crystal & symmetry & case & method & remark & result & experiment \\
\hline
LaScZr2P4 & P21/m & 2 + 2 superlattice & PET-OMat-S (machine-learned potential) & - & Voigt–Reuss–Hill shear modulus 58.48 GPa; E_Hill 147.6 GPa; isotropic Poisson ratio (VRH) 0.262; aggregate compressional wave velocity V_P 6.057 km/s; transverse elastic wave velocity in the polycrystal 3.442 km/s; Θ_D (elastic) 415.5 K & - \\
SrY2H8 & No. 123 & - & PET-OMAD-S (machine-learned potential) & - & formation energy from the elements -0.4 eV/atom & - \\
UNi4Sn & No. 216 & - & r2SCAN & - & density of electronic states g(E) within roughly 0.4 eV on either side of the Fermi level 1.758 states/eV per atom & - \\
Sr4SeSTe2 & Pmm2 & - & HSE06 & - & density 4.463 g/cm3; average nearest-neighbor distance ⟨d_NN⟩ 3.128 Å; a 4.510 Å; b lattice parameter 6.473 Å; cell parameter along the c axis 9.134 Å; average distance between Sr and its 6 nearest neighbours 3.221 Å & - \\
TaCo2 & Fd-3m & - & PBEsol & - & net magnetic moment μ 0.2 μB/atom & - \\
EuFCl & No. 129 & - & PBEsol+SOC & - & maximum local spin moment 6.639 μ_B; maximum on-site orbital magnetic moment (absolute value) 0.046 μ_B & - \\
Ni2GaSiGe2 & No. 1 & - & HISS & - & theoretical band gap E_g 0.0 eV & - \\
TiAu2 & No. 139 & - & vdW-DF-cx & doubtful: it includes the strain energy of another functional's geometry & formation energy from the elements -0.4 eV/atom & - \\
TiVMo2Se4Te4 & No. 156 & superlattice with a 1 + 1 repeat & PBEsol+DMFT & - & largest paramagnetic-state d-shell local moment at long times 0.770 μ_B; maximum equal-time d-shell moment 1.953 μ_B; effective mass enhancement 1.551 & - \\
CuCNS & P63mc & - & r²SCAN-L & - & hole conductivity effective mass (directional harmonic mean) 0.838 m0 & - \\
Fe3Ni3C2 & P321 & 1 + 1 superlattice & LDA & doubtful & V/N 9 A^3/atom & - \\
TiTaRuNi3 & No. 160 & - & r2SCAN & - & density 10.66 g/cm3; average nearest-neighbor distance ⟨d_NN⟩ 2.497 Å; a 4.698 Å; cell parameter along the c axis 12.37 Å; average distance between Ni and its 6 nearest neighbours 2.389 Å & - \\
FrZnAs & No. 187 & - & vdW-DF-cx & - & stiffness matrix element C44 14.14 GPa; isotropic Poisson ratio (VRH) 0.236; aggregate compressional wave velocity V_P 3.058 km/s; transverse elastic wave velocity in the polycrystal 1.797 km/s; Θ_D (elastic) 188.9 K & - \\
TiAuGeSi & P4/nmm & - & PBEsol & - & formation energy from the elements -0.3 eV/atom & - \\
TaNbNi3 & No. 11 & superlattice with a 2 + 2 repeat & MACE-MPA-0 (machine-learned potential) & - & V/N 14 A^3/atom & - \\
rock-salt PbSe & - & - & SevenNet-0 (machine-learned potential) & - & bulk modulus B_0 41 GPa & bulk modulus 54.1 GPa (298 K) \\
Cr2TiSe4 & No. 12 & - & PBEsol+DMFT & - & largest paramagnetic-state d-shell local moment at long times 3.572 μ_B; maximum equal-time d-shell moment 3.758 μ_B & - \\
Zr2Sn2S5Se2Te & P3m1 & 4 + 4 superlattice & HSE06+D3(BJ) & - & theoretical band gap E_g 0.0 eV & - \\
Zr2SnPt & No. 12 & superlattice with a 2 + 2 repeat & PBEsol & - & average distance between Sn and its 9 nearest neighbours 2.978 Å; average distance between Pt and its 9 nearest neighbours 2.840 Å & - \\
rock-salt GaTe & - & - & PBEsol & - & V/N 24 A^3/atom & GaTe (C2/m): volume 29.94 Å³/atom (diffraction) \\
TiMoS2Te2 & No. 156 & - & mBEEF & doubtful: it includes the strain energy of another functional's geometry & formation energy from the elements -0.7 eV/atom & - \\
Y4AlGaSn4 & No. 59 & superlattice with a 2 + 2 repeat & PET-OMat-S (machine-learned potential) & - & Voigt–Reuss–Hill shear modulus 29.61 GPa; E_Hill 76.73 GPa; isotropic Poisson ratio (VRH) 0.296; aggregate compressional wave velocity V_P 4.132 km/s; transverse elastic wave velocity in the polycrystal 2.224 km/s; Θ_D (elastic) 250.4 K & - \\
Cu2SiGeAs2Te2 & No. 160 & superlattice with a 1 + 1 repeat & PBEsol & - & density of electronic states g(E) within roughly 0.4 eV on either side of the Fermi level 0.301 states/eV per atom & - \\
Co4Mn2GaSi & No. 123 & superlattice with a 1 + 1 repeat & PBEsol & - & V/N 11 A^3/atom & - \\
Sr6SeTeS4 & C2 & - & PET-OMat-S (machine-learned potential) & - & Voigt–Reuss–Hill shear modulus 28.32 GPa; E_Hill 69.79 GPa; Γ-point frequency of the computational cell's topmost phonon branch 228.7 cm⁻¹; isotropic Poisson ratio (VRH) 0.232; aggregate compressional wave velocity V_P 4.529 km/s; transverse elastic wave velocity in the polycrystal 2.675 km/s & - \\
YPd2SiP & No. 107 & - & r2SCAN & - & formation energy from the elements -1.1 eV/atom & - \\
Mg4Ta2Pd3Pt3 & No. 51 & superlattice with a 2 + 2 repeat & LDA & - & density of electronic states g(E) within roughly 0.4 eV on either side of the Fermi level 0.448 states/eV per atom & - \\
Rh2AlGa & No. 166 & superlattice with a 4 + 4 repeat & PBEsol & - & formation energy from the elements -0.9 eV/atom & - \\
MgTaPtAu & P4mm & 1 + 1 superlattice & PBEsol & - & bulk modulus B_0 157 GPa & - \\
Sc4AuAg2Cd & No. 166 & - & HSE12s & - & theoretical band gap E_g 0.0 eV & - \\
SrCaAg2AsP & No. 164 & superlattice with a 2 + 2 repeat & r2SCAN & - & density 5.443 g/cm3; average nearest-neighbor distance ⟨d_NN⟩ 2.784 Å; a 4.434 Å; cell parameter along the c axis 16.10 Å; average distance between As and its 3 nearest neighbours 2.561 Å; average distance between P and its 3 nearest neighbours 2.561 Å & - \\
Cr2Rh & Fd-3m & - & LDA+SOC & - & density of electronic states g(E) within roughly 0.4 eV on either side of the Fermi level 0.929 states/eV per atom & - \\